Relaxed structures from a DFT study of K on Al's site in AlF3 (R-3c)

They can include metastable forms and reference structures, such as a clean host or a free molecule. Learned potentials proposed many of the starting structures, and made any amorphous part.

A periodic cell (15 Al, 48 F and 1 K atoms, charge +4), relaxed in DD-RSH-CAM with forces of up to 0.31 eV/Å left:
64
Lattice="-4.884 -8.4593 0 -9.768 0 0 -4.884 -2.8198 -8.323" pbc="T T T"
Al -9.787 -2.91 -8.284
K -17.53 -9.992 -7.362
F -7.024 -5.521 -7.369
F -14.668 -9.933 -7.28
F -11.123 -7.983 -7.329
F -16.037 -7.884 -7.285
F -13.595 -7.635 -7.316
F -11.21 -3.5 -7.284
F -8.715 -7.606 -7.217
F -14.172 -4.155 -7.181
F -8.632 -3.739 -7.203
F -12.102 -5.685 -7.124
F -5.226 -3.143 -6.912
Al -14.685 -8.474 -6.227
Al -9.924 -8.189 -6.081
Al -7.435 -4.411 -6.097
Al -12.05 -4.384 -5.985
F -10.895 -9.439 -5.388
F -13.362 -9.092 -5.256
F -12.535 -2.85 -5.259
F -15.913 -9.323 -5.219
F -14.845 -7.09 -5.154
F -8.393 -5.477 -5.189
F -5.982 -4.819 -5.21
F -7.504 -2.934 -5.22
F -8.583 -8.913 -5.149
F -10.386 -6.888 -5.14
F -10.624 -4.485 -5.087
F -13.2 -5.2 -4.982
Al -7.308 -1.442 -4.226
Al -4.923 -5.714 -4.081
Al -9.746 -5.625 -4.108
Al -2.482 -1.412 -4.082
F -11.911 -8.365 -3.286
F -8.912 -6.806 -3.157
F -11.024 -2.357 -3.174
F -6.196 -2.271 -3.167
F -8.624 -1.948 -3.15
F -6.326 -6.24 -3.083
F -11.154 -5.822 -3.099
F -9.2 -4.349 -3.082
F -3.76 -2.009 -3.098
F -13.636 -6.682 -2.969
F -4.743 -4.319 -3.046
F -7.103 -8.519 -2.946
Al -12.086 -6.95 -2.276
Al -9.693 -2.967 -2.222
Al -7.56 -7.019 -2.142
Al -4.941 -2.857 -2.073
F -9.742 -0.795 -1.333
F -11.082 -7.689 -1.053
F -7.702 -5.576 -1.149
F -10.884 -3.656 -1.131
F -8.474 -0.492 -1.098
F -12.466 -5.704 -1.024
F -6.104 -3.669 -1.012
F -3.619 -3.378 -1.001
F -5.093 -1.425 -1.033
F -8.451 -7.917 -0.938
F -8.539 -3.147 -0.93
F -5.053 -6.652 -0.682
F -6.153 -7.37 -0.52
Al -7.417 -4.214 -0.003
Al -2.431 -4.161 -0.044

A periodic cell (15 Al, 48 F and 1 K atoms, charge -2), relaxed in DD-RSH-CAM:
64
Lattice="-4.884 -8.4593 0 -9.768 0 0 -4.884 -2.8198 -8.323" pbc="T T T"
K -4.883 -2.822 -8.319
F -11.07 -8.082 -7.368
F -6.999 -5.553 -7.368
F -11.224 -3.292 -7.37
F -14.417 -9.893 -7.254
F -16.004 -7.948 -7.254
F -13.526 -7.547 -7.257
F -8.675 -7.28 -7.193
F -11.729 -5.767 -7.191
F -8.891 -3.88 -7.193
F -8.948 -9.604 -7.03
F -13.603 -4.365 -7.032
F -6.743 -2.953 -7.03
Al -14.648 -8.461 -6.25
Al -9.719 -8.41 -6.203
Al -12.184 -4.296 -6.203
Al -7.39 -4.219 -6.203
F -10.857 -9.478 -5.284
F -5.895 -4.67 -5.286
F -12.538 -2.775 -5.287
F -15.78 -9.337 -5.223
F -13.321 -9.004 -5.227
F -14.84 -7.04 -5.228
F -10.175 -7.017 -5.202
F -8.368 -5.31 -5.201
F -10.75 -4.598 -5.202
F -8.451 -8.74 -4.926
F -13.104 -5.226 -4.926
F -7.737 -2.956 -4.925
Al -14.648 -5.641 -4.163
Al -9.765 -5.641 -4.162
Al -12.206 -1.412 -4.163
Al -7.322 -1.412 -4.163
F -11.793 -8.329 -3.398
F -6.425 -6.057 -3.402
F -11.077 -2.542 -3.398
F -8.779 -6.685 -3.123
F -11.161 -5.974 -3.124
F -9.354 -4.266 -3.123
F -4.689 -4.243 -3.098
F -6.208 -2.28 -3.099
F -3.749 -1.946 -3.103
F -6.99 -8.509 -3.039
F -13.633 -6.612 -3.041
F -8.671 -1.805 -3.041
Al -12.141 -7.064 -2.122
Al -7.344 -6.988 -2.123
Al -9.808 -2.872 -2.122
Al -4.88 -2.822 -2.076
F -12.795 -8.325 -1.295
F -5.923 -6.921 -1.299
F -10.575 -1.676 -1.295
F -10.641 -7.406 -1.132
F -7.796 -5.518 -1.134
F -10.853 -4.001 -1.131
F -6 -3.737 -1.068
F -3.524 -3.334 -1.071
F -5.112 -1.391 -1.072
F -8.305 -7.992 -0.956
F -12.53 -5.728 -0.958
F -8.456 -3.203 -0.958
Al -12.206 -4.231 -0.001
Al -7.321 -4.232 -0.001
Al -4.88 -0.002 -0.002

A periodic cell (15 Al, 48 F and 1 K atoms, net moment 2 μB), relaxed in DD-RSH-CAM with forces of up to 0.18 eV/Å left:
64
Lattice="-4.884 -8.4593 0 -9.768 0 0 -4.884 -2.8198 -8.323" pbc="T T T"
F -11.032 -8.114 -7.399
F -7.016 -5.554 -7.374
F -11.158 -3.338 -7.351
F -13.516 -7.564 -7.265
F -14.412 -9.9 -7.244
F -16.016 -7.939 -7.246
F -8.691 -7.367 -7.18
F -11.754 -5.795 -7.166
F -8.743 -3.834 -7.199
F -8.742 -9.74 -6.958
F -13.598 -4.256 -7.002
F -6.691 -2.693 -6.933
Al -14.644 -8.459 -6.249
Al -9.826 -8.251 -6.151
Al -12.167 -4.318 -6.185
Al -7.448 -4.392 -6.138
F -10.839 -9.451 -5.339
F -5.92 -4.679 -5.338
F -12.517 -2.768 -5.296
F -15.78 -9.332 -5.217
F -13.299 -9.003 -5.229
F -14.835 -7.038 -5.226
F -10.738 -4.584 -5.173
F -8.479 -8.841 -5.132
F -10.254 -6.967 -5.134
F -8.413 -5.377 -5.149
F -7.62 -2.913 -5.118
F -13.107 -5.241 -4.931
Al -12.208 -9.83 -4.134
Al -14.632 -5.662 -4.145
Al -9.822 -5.607 -4.07
Al -12.175 -1.443 -4.146
F -11.765 -8.307 -3.401
F -6.433 -6.048 -3.406
F -11.066 -2.568 -3.396
F -7.064 -8.484 -3.103
F -8.828 -6.699 -3.107
F -11.21 -5.918 -3.065
F -9.313 -4.25 -3.107
F -4.711 -4.241 -3.117
F -6.203 -2.268 -3.14
F -3.75 -1.946 -3.13
F -8.665 -1.842 -3.085
F -13.638 -6.628 -3.012
Al -12.138 -7.074 -2.108
Al -7.368 -6.963 -2.14
Al -9.826 -2.876 -2.116
Al -4.881 -2.821 -2.089
F -12.774 -8.35 -1.274
F -5.963 -6.94 -1.267
F -10.636 -1.687 -1.295
F -7.808 -5.484 -1.165
F -10.63 -7.396 -1.137
F -10.862 -4.031 -1.148
F -6.024 -3.706 -1.073
F -3.54 -3.371 -1.062
F -5.073 -1.392 -1.069
F -8.277 -7.979 -0.927
F -12.571 -5.785 -0.889
F -8.492 -3.157 -0.942
K -9.762 -0.045 -0.094
Al -9.762 -8.449 -0.018
Al -12.195 -4.261 -0.037
Al -7.36 -4.202 -0.035

A periodic cell (15 Al, 48 F and 1 K atoms, charge +2, net moment 4 μB), relaxed in DD-RSH-CAM with forces of up to 0.15 eV/Å left:
64
Lattice="-4.884 -8.4593 0 -9.768 0 0 -4.884 -2.8198 -8.323" pbc="T T T"
K -9.751 -10.416 -7.63
F -6.924 -3.16 -7.462
F -17.109 -9.955 -7.357
F -11.004 -8.092 -7.359
F -11.146 -3.427 -7.376
F -14.497 -9.904 -7.318
F -15.96 -7.88 -7.335
F -13.49 -7.638 -7.262
F -7.123 -5.617 -7.319
F -8.686 -7.604 -7.189
F -11.845 -5.805 -7.166
F -13.574 -4.015 -7.168
F -8.726 -3.77 -7.203
Al -14.675 -8.482 -6.26
Al -12.213 -4.334 -6.217
Al -7.428 -4.387 -6.096
Al -9.88 -8.183 -6.037
F -10.937 -9.438 -5.371
F -5.9 -4.678 -5.355
F -8.606 -9.032 -5.255
F -15.829 -9.341 -5.233
F -13.376 -9.07 -5.209
F -14.867 -7.061 -5.226
F -8.421 -5.406 -5.176
F -10.758 -4.6 -5.211
F -12.445 -2.851 -5.206
F -7.637 -2.954 -5.081
F -10.31 -6.957 -5.018
F -13.186 -5.252 -5.032
Al -4.907 -5.664 -4.177
Al -7.359 -1.421 -4.168
Al -2.478 -1.431 -4.187
Al -9.802 -5.546 -4.094
F -7.279 -8.42 -3.271
F -11.9 -8.321 -3.323
F -6.391 -6.067 -3.316
F -9.34 -4.151 -3.185
F -6.213 -2.253 -3.158
F -11.2 -5.795 -3.072
F -4.708 -4.267 -3.127
F -11.048 -2.21 -3.064
F -3.759 -1.991 -3.129
F -13.664 -6.635 -3.016
F -8.847 -6.555 -3.04
F -8.641 -1.786 -2.97
Al -7.365 -7.039 -2.159
Al -12.145 -6.937 -2.247
Al -9.745 -2.882 -2.128
Al -4.908 -2.846 -2.104
F -5.965 -7.584 -1.385
F -13.127 -8.37 -1.192
F -10.926 -7.584 -1.169
F -7.582 -5.617 -1.084
F -10.919 -3.759 -1.141
F -6.059 -3.7 -1.075
F -5.094 -1.423 -1.073
F -8.442 -7.96 -1.024
F -12.551 -5.747 -0.977
F -3.604 -3.393 -1.022
F -8.524 -3.239 -0.928
F -10.157 -1.402 -0.81
Al -9.817 -8.466 -0.06
Al -7.336 -4.253 -0.008
Al -2.465 -4.239 -0.023

A periodic cell (15 Al, 48 F and 1 K atoms, charge +1, net moment 3 μB), relaxed in DD-RSH-CAM with forces of up to 0.21 eV/Å left:
64
Lattice="-4.884 -8.4593 0 -9.768 0 0 -4.884 -2.8198 -8.323" pbc="T T T"
K -9.749 -10.354 -7.765
F -17.1 -9.976 -7.364
F -11.214 -3.397 -7.407
F -14.485 -9.91 -7.301
F -11.039 -8.075 -7.329
F -15.974 -7.896 -7.326
F -13.519 -7.625 -7.269
F -7.146 -5.636 -7.341
F -8.706 -7.649 -7.222
F -11.872 -5.794 -7.188
F -13.592 -3.988 -7.157
F -8.873 -3.856 -7.182
F -6.606 -3.151 -7.164
Al -14.684 -8.49 -6.256
Al -12.242 -4.328 -6.227
Al -7.4 -4.237 -6.216
Al -9.881 -8.221 -6.044
F -10.939 -9.422 -5.332
F -8.597 -9.083 -5.3
F -5.954 -4.722 -5.281
F -10.771 -4.617 -5.251
F -15.829 -9.362 -5.225
F -13.377 -9.028 -5.197
F -14.887 -7.084 -5.21
F -8.38 -5.317 -5.205
F -12.436 -2.883 -5.166
F -10.218 -6.955 -5.038
F -13.204 -5.266 -5.048
F -7.741 -2.922 -4.994
Al -4.936 -5.66 -4.186
Al -7.374 -1.426 -4.168
Al -2.495 -1.445 -4.193
Al -9.744 -5.503 -4.15
F -7.351 -8.409 -3.324
F -11.881 -8.319 -3.324
F -6.385 -6.081 -3.279
F -9.366 -4.104 -3.201
F -11.163 -5.798 -3.122
F -4.71 -4.272 -3.116
F -6.243 -2.262 -3.131
F -11.076 -2.191 -3.051
F -3.786 -1.989 -3.134
F -13.628 -6.626 -3.02
F -8.827 -6.502 -3.035
F -8.67 -1.728 -2.934
Al -12.094 -6.925 -2.258
Al -7.377 -7.065 -2.159
Al -9.758 -2.852 -2.117
Al -4.923 -2.851 -2.102
F -5.958 -7.665 -1.496
F -13.028 -8.441 -1.169
F -10.876 -7.566 -1.175
F -7.565 -5.652 -1.054
F -10.913 -3.76 -1.143
F -6.06 -3.726 -1.065
F -5.12 -1.433 -1.082
F -8.428 -7.99 -1.024
F -12.518 -5.732 -1.004
F -3.612 -3.404 -1.038
F -8.518 -3.253 -0.948
F -10.191 -1.388 -0.799
Al -7.351 -4.26 -0.004
Al -2.466 -4.226 -0.016
Al -4.885 -0.057 -0.007

A periodic cell (15 Al, 48 F and 1 K atoms, charge +3, net moment 5 μB), relaxed in DD-RSH-CAM with forces of up to 0.15 eV/Å left:
64
Lattice="-4.884 -8.4593 0 -9.768 0 0 -4.884 -2.8198 -8.323" pbc="T T T"
F -11.963 -10.399 -7.357
F -17.279 -9.801 -7.366
F -10.913 -8.033 -7.428
F -7.181 -5.47 -7.391
F -14.437 -5.323 -7.388
F -11.217 -3.49 -7.393
F -14.584 -9.91 -7.32
F -15.877 -7.739 -7.341
F -13.394 -7.728 -7.325
K -4.664 -2.778 -7.261
F -8.616 -7.473 -7.125
F -11.895 -5.751 -7.147
F -8.79 -3.748 -7.135
Al -14.639 -8.462 -6.299
Al -9.813 -8.189 -6.085
Al -11.927 -4.367 -6.084
Al -7.59 -4.418 -6.064
F -10.865 -9.46 -5.446
F -5.97 -4.708 -5.418
F -12.449 -2.798 -5.406
F -15.84 -9.261 -5.26
F -13.359 -9.104 -5.254
F -14.761 -7.021 -5.276
F -13.248 -5.048 -5.198
F -8.538 -8.932 -5.144
F -10.368 -6.952 -5.104
F -8.441 -5.483 -5.071
F -7.592 -2.958 -5.111
F -10.645 -4.547 -5.023
Al -12.208 -9.858 -4.188
Al -14.671 -5.653 -4.203
Al -12.172 -1.429 -4.191
Al -9.846 -5.712 -3.975
F -11.935 -8.361 -3.324
F -6.388 -6.185 -3.326
F -10.973 -2.426 -3.311
F -4.787 -4.236 -3.202
F -6.149 -2.208 -3.192
F -3.675 -2.019 -3.169
F -8.892 -6.851 -3.088
F -13.627 -6.513 -3.106
F -7.005 -8.54 -3.025
F -11.232 -5.97 -3.001
F -9.267 -4.389 -3.01
F -8.603 -1.904 -3.045
Al -7.443 -7.06 -2.219
Al -9.694 -2.949 -2.202
Al -12.29 -7.107 -2.083
Al -4.877 -2.827 -2.134
F -13.373 -8.116 -1.214
F -10.848 -7.627 -1.152
F -7.494 -5.665 -1.16
F -10.215 -1.18 -1.213
F -6.055 -3.653 -1.098
F -10.918 -3.575 -1.136
F -3.606 -3.433 -1.075
F -4.99 -1.421 -1.076
F -5.545 -6.969 -1.037
F -8.25 -7.981 -0.932
F -12.477 -5.716 -0.91
F -8.485 -3.249 -0.933
Al -7.279 -4.261 -0.035
Al -2.445 -4.197 -0.033
Al -4.915 -0.026 -0.041

A periodic cell (16 Al and 48 F atoms), relaxed in DD-RSH-CAM:
64
Lattice="-4.884 -8.4593 0 -9.768 0 0 -4.884 -2.8198 -8.323" pbc="T T T"
Al -12.206 -7.054 -8.299
Al -7.323 -7.053 -8.299
Al -9.767 -2.825 -8.299
Al -4.881 -2.824 -8.3
F -14.376 -9.874 -7.26
F -9.493 -9.875 -7.258
F -15.999 -7.991 -7.266
F -11.116 -7.993 -7.265
F -13.558 -7.526 -7.253
F -8.675 -7.526 -7.254
F -11.932 -5.644 -7.26
F -7.049 -5.642 -7.261
F -13.565 -3.765 -7.258
F -8.682 -3.766 -7.259
F -11.126 -3.292 -7.259
F -6.239 -3.292 -7.26
Al -14.65 -8.464 -6.219
Al -9.765 -8.465 -6.218
Al -12.209 -4.235 -6.218
Al -7.325 -4.235 -6.217
F -15.739 -9.404 -5.183
F -10.855 -9.401 -5.181
F -13.299 -8.935 -5.171
F -8.413 -8.937 -5.174
F -14.925 -7.055 -5.177
F -10.037 -7.053 -5.179
F -13.291 -5.179 -5.18
F -8.407 -5.177 -5.177
F -10.85 -4.704 -5.179
F -5.966 -4.701 -5.179
F -12.483 -2.827 -5.176
F -7.596 -2.823 -5.179
Al -9.765 -5.644 -4.139
Al -4.883 -5.644 -4.138
Al -7.324 -1.414 -4.137
Al -2.438 -1.416 -4.138
F -11.934 -8.465 -3.095
F -7.048 -8.463 -3.101
F -13.567 -6.587 -3.099
F -8.681 -6.585 -3.097
F -11.123 -6.112 -3.098
F -6.24 -6.111 -3.095
F -9.494 -4.235 -3.097
F -4.607 -4.233 -3.1
F -11.117 -2.353 -3.102
F -6.232 -2.353 -3.104
F -8.676 -1.885 -3.092
F -3.792 -1.884 -3.093
Al -12.207 -7.052 -2.058
Al -7.325 -7.055 -2.058
Al -9.765 -2.825 -2.057
Al -4.881 -2.824 -2.057
F -13.291 -7.995 -1.016
F -8.41 -7.996 -1.018
F -10.85 -7.521 -1.017
F -5.966 -7.522 -1.017
F -12.48 -5.643 -1.017
F -7.599 -5.645 -1.016
F -10.856 -3.765 -1.024
F -5.972 -3.764 -1.024
F -8.414 -3.299 -1.012
F -3.53 -3.295 -1.012
F -10.038 -1.415 -1.016
F -5.157 -1.415 -1.017

A periodic cell (15 Al, 48 F and 1 K atoms, charge +4), relaxed in HSE06 with forces of up to 0.12 eV/Å left:
64
Lattice="-4.884 -8.4593 0 -9.768 0 0 -4.884 -2.8198 -8.323" pbc="T T T"
Al -9.795 -2.926 -8.283
K -17.644 -9.997 -7.364
F -6.884 -5.521 -7.359
F -14.505 -9.931 -7.283
F -11.2 -8.067 -7.295
F -16.098 -7.985 -7.289
F -13.68 -7.475 -7.307
F -11.252 -3.403 -7.261
F -8.778 -7.509 -7.248
F -11.976 -5.669 -7.157
F -14.178 -4.229 -7.195
F -8.698 -3.892 -7.234
F -5.204 -3.137 -6.918
Al -14.683 -8.466 -6.23
Al -9.937 -8.173 -6.074
Al -7.436 -4.433 -6.098
Al -12.037 -4.383 -5.974
F -10.797 -9.537 -5.381
F -13.261 -8.934 -5.269
F -7.622 -2.9 -5.295
F -15.838 -9.453 -5.226
F -8.508 -8.802 -5.16
F -8.347 -5.591 -5.196
F -5.964 -4.714 -5.152
F -12.633 -2.871 -5.23
F -15.007 -7.091 -5.14
F -10.487 -6.873 -5.132
F -10.559 -4.41 -5.094
F -13.163 -5.314 -5.01
Al -7.3 -1.444 -4.243
Al -4.927 -5.718 -4.069
Al -9.735 -5.625 -4.102
Al -2.481 -1.404 -4.081
F -11.781 -8.389 -3.261
F -6.279 -2.425 -3.185
F -8.705 -1.862 -3.211
F -8.976 -6.884 -3.127
F -11.183 -5.72 -3.083
F -9.082 -4.346 -3.1
F -11.104 -2.439 -3.128
F -3.851 -1.863 -3.108
F -6.984 -8.492 -2.971
F -13.667 -6.8 -2.998
F -6.366 -6.121 -3.029
F -4.568 -4.326 -3.037
Al -12.082 -6.938 -2.287
Al -9.674 -2.967 -2.232
Al -7.566 -7.032 -2.127
Al -4.942 -2.861 -2.078
F -9.766 -0.772 -1.319
F -7.848 -5.604 -1.101
F -10.797 -3.754 -1.105
F -8.446 -0.463 -1.088
F -8.388 -8.064 -0.951
F -11.045 -7.585 -1.017
F -12.583 -5.684 -1.047
F -6.032 -3.819 -1.024
F -3.541 -3.223 -1.002
F -8.449 -3.058 -0.971
F -5.274 -1.433 -1.045
F -5.038 -6.646 -0.687
F -6.203 -7.355 -0.482
Al -7.42 -4.215 -0.004
Al -2.427 -4.153 -0.046

A periodic cell (15 Al, 48 F and 1 K atoms, charge +3, net moment 5 μB), relaxed in HSE06:
64
Lattice="-4.884 -8.4593 0 -9.768 0 0 -4.884 -2.8198 -8.323" pbc="T T T"
Al -12.072 -7.116 -8.316
F -12.108 -10.641 -7.526
F -17.755 -9.635 -7.489
F -14.133 -5.273 -7.492
F -7.011 -5.34 -7.455
F -10.874 -8.183 -7.409
F -11.419 -3.4 -7.432
F -14.537 -9.937 -7.329
F -15.958 -7.842 -7.34
F -13.407 -7.657 -7.314
K -4.876 -2.867 -7.167
F -8.66 -7.197 -7.115
F -11.629 -5.804 -7.114
F -9.005 -3.954 -7.12
Al -14.632 -8.467 -6.302
Al -9.732 -8.166 -6.078
Al -11.918 -4.38 -6.077
Al -7.613 -4.393 -6.11
F -10.734 -9.498 -5.359
F -5.949 -4.587 -5.392
F -12.561 -2.836 -5.354
F -15.726 -9.419 -5.257
F -13.248 -8.941 -5.263
F -14.927 -7.017 -5.293
F -8.379 -8.793 -5.164
F -13.211 -5.189 -5.248
F -7.683 -2.887 -5.233
F -10.355 -6.97 -5.019
F -8.346 -5.517 -5.046
F -10.596 -4.504 -5.001
Al -12.172 -9.858 -4.223
Al -4.927 -5.624 -4.244
Al -12.147 -1.434 -4.183
Al -9.751 -5.686 -3.916
F -6.387 -6.045 -3.292
F -11.056 -2.517 -3.254
F -11.862 -8.397 -3.221
F -13.629 -6.594 -3.181
F -4.568 -4.225 -3.232
F -6.227 -2.385 -3.227
F -3.765 -1.837 -3.177
F -6.862 -8.524 -3.05
F -8.641 -1.83 -3.121
F -8.834 -6.868 -2.977
F -9.158 -4.328 -2.962
F -11.214 -5.861 -2.943
Al -12.282 -7.037 -2.152
Al -9.678 -2.853 -2.151
Al -4.864 -2.828 -2.167
Al -7.28 -7.082 -2.141
F -13.777 -8.196 -1.326
F -10.165 -1.239 -1.209
F -10.988 -7.57 -1.068
F -5.614 -7.113 -1.098
F -7.556 -5.694 -1.082
F -5.93 -3.811 -1.116
F -10.817 -3.71 -1.097
F -3.493 -3.286 -1.121
F -5.184 -1.415 -1.119
F -8.243 -8.133 -0.903
F -12.695 -5.733 -0.896
F -8.344 -3.123 -0.896
Al -2.429 -4.12 -0.01
Al -5.005 -0.072 -0.011

A periodic cell (15 Al, 48 F and 1 K atoms, charge +2, net moment 2 μB), relaxed in HSE06 with forces of up to 0.11 eV/Å left:
64
Lattice="-4.884 -8.4593 0 -9.768 0 0 -4.884 -2.8198 -8.323" pbc="T T T"
Al -7.357 -6.984 -8.303
F -17.165 -10.264 -7.69
K -9.843 -10.735 -7.446
F -14.296 -9.904 -7.362
F -11.064 -8.243 -7.352
F -11.193 -3.277 -7.383
F -7.139 -3.17 -7.37
F -16.049 -8.015 -7.322
F -13.552 -7.492 -7.29
F -8.793 -7.377 -7.208
F -11.62 -5.825 -7.196
F -7.003 -5.625 -7.176
F -13.587 -4.309 -7.203
F -8.862 -3.912 -7.244
Al -14.668 -8.47 -6.278
Al -12.248 -4.458 -6.19
Al -9.897 -8.15 -6.057
Al -7.367 -4.354 -6.002
F -8.513 -9.036 -5.47
F -15.766 -9.547 -5.342
F -10.863 -9.469 -5.266
F -12.651 -2.94 -5.261
F -13.299 -8.91 -5.215
F -15.035 -7.067 -5.207
F -10.721 -4.487 -5.231
F -5.809 -4.546 -5.239
F -8.379 -5.387 -5.077
F -10.336 -6.915 -5.003
F -13.098 -5.479 -5.022
F -7.773 -2.905 -5.042
Al -12.265 -1.488 -4.276
Al -12.256 -9.835 -4.114
Al -14.628 -5.694 -4.131
Al -9.836 -5.465 -4.023
F -7.183 -8.382 -3.451
F -11.796 -8.332 -3.206
F -6.363 -5.993 -3.199
F -11.173 -2.372 -3.174
F -3.887 -1.817 -3.198
F -11.301 -5.714 -3.067
F -4.496 -4.261 -3.118
F -9.342 -4.072 -3.088
F -6.318 -2.404 -3.124
F -13.707 -6.742 -2.987
F -8.889 -6.581 -3.01
F -8.744 -1.595 -2.975
Al -7.375 -7.1 -2.229
Al -12.168 -6.93 -2.14
Al -4.895 -2.829 -2.115
Al -9.8 -2.683 -2.042
F -5.811 -7.783 -1.478
F -10.679 -7.304 -1.212
F -8.302 -8.178 -1.14
F -5.932 -3.865 -1.086
F -5.291 -1.382 -1.088
F -12.977 -8.191 -0.984
F -7.576 -5.763 -1.026
F -12.654 -5.631 -0.971
F -10.845 -3.706 -1.015
F -8.393 -3.157 -0.989
F -3.513 -3.15 -1.008
F -10.461 -1.237 -1.022
Al -9.757 -8.39 -0.177
Al -7.319 -4.261 -0.049

A periodic cell (15 Al, 48 F and 1 K atoms, charge +1, net moment 3 μB), relaxed in HSE06:
64
Lattice="-4.884 -8.4593 0 -9.768 0 0 -4.884 -2.8198 -8.323" pbc="T T T"
Al -7.358 -6.982 -8.304
F -17.109 -10.269 -7.713
K -9.751 -10.549 -7.636
F -11.213 -3.291 -7.357
F -14.296 -9.909 -7.331
F -11.101 -8.201 -7.321
F -16.056 -8.003 -7.299
F -13.581 -7.489 -7.286
F -7.035 -5.601 -7.252
F -8.808 -7.429 -7.233
F -11.677 -5.807 -7.201
F -13.616 -4.23 -7.207
F -8.987 -3.992 -7.21
F -6.834 -3.008 -7.163
Al -14.677 -8.483 -6.267
Al -12.289 -4.439 -6.192
Al -7.449 -4.211 -6.169
Al -9.908 -8.171 -6.046
F -8.516 -9.05 -5.477
F -15.774 -9.559 -5.328
F -10.869 -9.465 -5.256
F -13.305 -8.873 -5.197
F -15.057 -7.1 -5.179
F -5.929 -4.608 -5.21
F -10.783 -4.503 -5.2
F -12.667 -2.937 -5.242
F -13.158 -5.468 -5.058
F -8.379 -5.331 -5.128
F -10.3 -6.914 -5.008
F -7.896 -2.876 -4.981
Al -12.283 -1.493 -4.274
Al -4.913 -5.68 -4.153
Al -12.278 -9.854 -4.127
Al -9.785 -5.445 -4.059
F -7.235 -8.382 -3.471
F -11.772 -8.349 -3.224
F -11.188 -2.359 -3.164
F -3.905 -1.823 -3.202
F -6.344 -6.021 -3.138
F -11.233 -5.743 -3.061
F -4.53 -4.253 -3.134
F -9.342 -4.055 -3.087
F -6.341 -2.414 -3.12
F -13.648 -6.697 -2.998
F -8.852 -6.559 -3.013
F -8.756 -1.566 -2.941
Al -7.372 -7.129 -2.204
Al -12.096 -6.957 -2.138
Al -4.919 -2.835 -2.119
Al -9.808 -2.68 -2.037
F -5.774 -7.857 -1.603
F -10.6 -7.379 -1.193
F -8.231 -8.22 -1.094
F -5.952 -3.874 -1.079
F -5.284 -1.399 -1.104
F -12.884 -8.214 -1.012
F -7.575 -5.784 -0.995
F -12.599 -5.652 -0.971
F -10.843 -3.733 -1.033
F -8.404 -3.167 -0.982
F -3.526 -3.201 -1.047
F -10.467 -1.262 -1.009
Al -4.769 -0.031 -0.082
Al -7.337 -4.266 -0.035

A periodic cell (15 Al, 48 F and 1 K atoms, net moment 2 μB), relaxed in HSE06:
64
Lattice="-4.884 -8.4593 0 -9.768 0 0 -4.884 -2.8198 -8.323" pbc="T T T"
K -9.84 -11.183 -8.126
F -11.133 -8.228 -7.43
F -6.871 -5.592 -7.402
F -13.592 -7.459 -7.297
F -8.825 -4.012 -7.272
F -11.207 -3.266 -7.34
F -14.268 -9.931 -7.235
F -16.099 -8.076 -7.25
F -8.783 -7.203 -7.243
F -11.613 -5.822 -7.205
F -13.595 -4.411 -7.101
F -8.734 -9.556 -6.78
F -6.875 -2.756 -6.749
Al -14.643 -8.474 -6.268
Al -9.865 -8.228 -6.238
Al -12.167 -4.357 -6.223
Al -7.426 -4.43 -6.224
F -10.773 -9.451 -5.266
F -5.901 -4.606 -5.322
F -12.598 -2.827 -5.265
F -15.667 -9.508 -5.206
F -13.207 -8.836 -5.229
F -8.321 -8.683 -5.162
F -14.996 -7.063 -5.242
F -10.307 -6.97 -5.151
F -8.37 -5.414 -5.164
F -10.709 -4.532 -5.177
F -7.826 -2.87 -5.132
F -13.076 -5.373 -4.994
Al -14.642 -5.677 -4.169
Al -12.176 -9.739 -4.106
Al -9.819 -5.602 -4.062
Al -12.118 -1.523 -4.128
F -6.473 -5.965 -3.393
F -11.644 -8.302 -3.28
F -11.129 -2.682 -3.282
F -6.97 -8.501 -3.157
F -4.561 -4.237 -3.163
F -6.278 -2.397 -3.186
F -3.828 -1.818 -3.185
F -8.856 -6.78 -3.123
F -13.678 -6.715 -3.053
F -9.23 -4.235 -3.102
F -8.71 -1.752 -3.144
F -11.24 -5.862 -3.037
Al -12.189 -7.058 -2.054
Al -7.357 -6.991 -2.145
Al -9.771 -2.838 -2.068
Al -4.878 -2.828 -2.123
F -5.911 -6.941 -1.301
F -12.88 -8.337 -1.206
F -7.887 -5.534 -1.154
F -10.525 -1.579 -1.249
F -10.657 -7.319 -1.064
F -10.761 -4.044 -1.089
F -5.933 -3.853 -1.108
F -3.444 -3.23 -1.118
F -5.232 -1.393 -1.121
F -8.258 -8.093 -0.97
F -8.353 -3.081 -0.995
F -12.694 -5.722 -0.925
Al -12.195 -4.249 -0.054
Al -7.343 -4.224 -0.062
Al -4.887 -0.017 -0.025
